{"compound": "PtAl", "system": "(110)-cut slab, roughly 13 Å in thickness, outermost Al sites occupied by Ge", "method": "PBEsol", "workfunction [eV]": 4.62}
{"compound": "Cu2Sb-type MnAlGe(001)", "space_group": "P4/nmm, tetragonal", "system": "5.8 Å thick", "method": "LDA", "workfunction [eV]": 4.78}
{"compound": "Mg2SnZn9O12", "space_group": "P31m, trigonal", "method": "PBEsol", "calculated bandgap [eV]": 0.38}
{"compound": "BP", "space_group": "P-6m2, hexagonal", "system": "neutral O in an interstitial position, supercell size: 36 atoms", "method": "HSE06@PBE", "calculated largest Eg near the Fermi energy [eV]": 0.954, "calculated highest occupied to lowest unoccupied eigenvalue gap [eV]": 0.954, "lab value": "undoped BP (F-43m): band gap 2.0 eV (300 K)"}
{"compound": "NbWSe4", "space_group": "Pmmn, orthorhombic", "system": "nanosheet, 1-layer slab", "method": "PBE+D3(BJ)", "workfunction [eV]": 5.32}
{"compound": "Li2TaNbO6", "space_group": "Amm2, orthorhombic", "method": "LDA", "remark": "doubtful", "conduction-band effective mass [m0]": 2.46}
{"compound": "Hf2S2SeTe", "space_group": "P3m1, trigonal", "system": "substitutional Sc on the Hf site (3-fold site), 12.5% Sc doping", "method": "PBEsol", "remark": "doubtful: the average over energy may be far from the value at the Fermi level itself, and can even change the other way", "N(E) within ~0.4 eV of EF [states/eV per atom]": 0.140}
{"compound": "B2 ScAl", "space_group": "Pm-3m", "system": "(110) surface, 7.1 Å film", "method": "RPBE", "workfunction [eV]": 3.84}